First-principles data

crystal; space group; case; theory; remark; result; measured
W2Ru5Ni; Amm2; -; HSE06 hybrid DFT; -; Debye temperature ΘD from the average sound velocity 496.6 K; -
MgZnPbMnO6; R3; -; r2SCAN+rVV10; -; theoretical electronic band gap 1.54 eV; -
HfIr5Al4; P4/mmm; uniaxial strain ε = +2.25% along [001]; DFT (PBEsol); -; volume 14.2 A^3/atom; -
LaZnAl2Sn; I4mm; -; HSE03; -; theoretical electronic band gap 0.00 eV; -
Cs3PSeS2; Cc; -; vdW-DF3-opt1; -; conduction-band effective mass 0.68 m_0; -
GeSeTe; P1; -; r2SCAN+D3(BJ); doubtful; harmonic average of the effective mass of holes over crystal directions 0.609 m_0; -
Y6Cu6InGe2; C2/m; -; HSE06 hybrid DFT; -; average DOS within approximately ±0.4 eV of the Fermi level 0.471 states/eV per atom; -
Ge2Sn2STe3; P4mm; -; HSE06 hybrid DFT; -; "strong-absorption onset (α = 10 μm⁻¹) 0.983 eV; reflectivity R(λ = 589 nm) 66.49 %; RI at 589 nm 4.535; RI at 193 nm 1.161; extinction coefficient at 193 nm 1.923"; -
Al3Sb2As; Cmcm; -1.2% uniaxial strain along [001]; PET-MAD-S 1.6 (machine-learned potential); -; "E(ε) − E(0) 0.804 meV atom⁻¹; uniaxial normal stress (compression negative) -0.948 GPa"; -
Lu2ScAlO6; C2/m; +3% uniaxial strain along [010], other dimensions held; DD-r2SCANH; -; theoretical electronic band gap 6.50 eV; -
Pd8SbP2; C2/m; +1.5% (100) biaxial strain; r2SCAN+SOC; -; average DOS within approximately ±0.4 eV of the Fermi level 0.385 states/eV per atom; -
CoNi; Pmma; at 5 GPa; DFT (PBEsol); doubtful; "magnetocrystalline anisotropy K per atom (K > 0 for an easy axis) 0.009 meV atom⁻¹; magneto-crystalline anisotropy energy (MAE) per volume (positive values favour an easy axis) 0.140 MJ/m³"; "Co0.5Ni0.5 (alloy, Fm-3m) at ambient pressure: magnetic anisotropy constant = -0.0108 MJ/m³ (293 K, K1; composition in %)"
Ti4RuAlC2; P-6m2; -; RPA@r2SCAN; -; heat of formation -0.65 eV/atom; -
CrRu2; C2/m; -; PET-OMat-S (machine-learned potential); -; bulk modulus 261 GPa; -
Zr3Ga2; P4/mbm; -; MACE-MPA-0 (machine-learned potential); -; volume 20.2 A^3/atom; volume = 19.94 Å³/atom (diffraction)
Y2PdZn; P4/mmm; -; DFT (PBEsol); -; volume 21.3 A^3/atom; -
Sr2Ca3Pt2; C2/m; -; PET-OMat-S (machine-learned potential); -; minimum optical phonon frequency ω_min at the Γ point (imaginary modes negative) 49.41 1/cm; -
Ca3Ag2Sn2As4; P-3m1; +1% biaxial strain in the (0001) plane; SCAN; -; average DOS within approximately ±0.4 eV of the Fermi level 0.141 states/eV per atom; -
InOBr; Pmmn; with the lattice vectors of TlOBr; evGW@r2SCAN; -; theoretical electronic band gap 4.22 eV; -
Zr2FeAl3; R-3m; parallel magnetic moments; SOGGA; -; theoretical electronic band gap 0.00 eV; -
MoCo7; P-6m2; -; SevenNet-l3i5 (machine-learned potential); -; heat of formation -0.02 eV/atom; -
Mg2Ti3GaO8; R-3m; -; DFT (PBEsol); -; "average DOS within approximately ±0.4 eV of the Fermi level 0.458 states/eV per atom; DOS spin polarization near EF 22.27 %; maximum local spin moment 0.541 μ_B"; -
PtNi3; I4/mmm; -; PET-OMat-S (machine-learned potential); -; heat of formation -0.08 eV/atom; -
Mg6FeCoC8; P-1; -; HSE06 hybrid DFT; doubtful; heat of formation 0.27 eV/atom; -
La4InGa3O12; P-1; -; rMS-RPBEl; doubtful; harmonic average of the effective mass of holes over crystal directions 1.206 m_0; -
Nb2Co2GaBi; I-42d; -; r2SCAN meta-GGA; -; volume 16.9 A^3/atom; -
MgLa3N; Pmmm; -; DFT (PBEsol); -; bulk modulus 43 GPa; -
Sr3ZrTi2O9; P-3m1; -; TASK; -; conduction-band effective mass 0.70 m_0; -
Hf2Ir3Ni3; Pmmm; +1.5% biaxial strain in the (010) plane; DFT (PBEsol); -; volume 14.1 A^3/atom; -
La4Y2C3Se3; C2/m; -; vdW-DF3-opt1; -; theoretical electronic band gap 0.00 eV; -
ZrSnSe4; -; 2D sheet, biaxial in-plane strain ε = +1%; LDA (VWN)+SOC; -; average DOS within approximately ±0.2 eV of the Fermi level 0.253 states/eV per atom; -
ordered Sc0.625Ga0.375N; Cmmm; -; mBEEF; -; conduction-band effective mass 0.35 m_0; -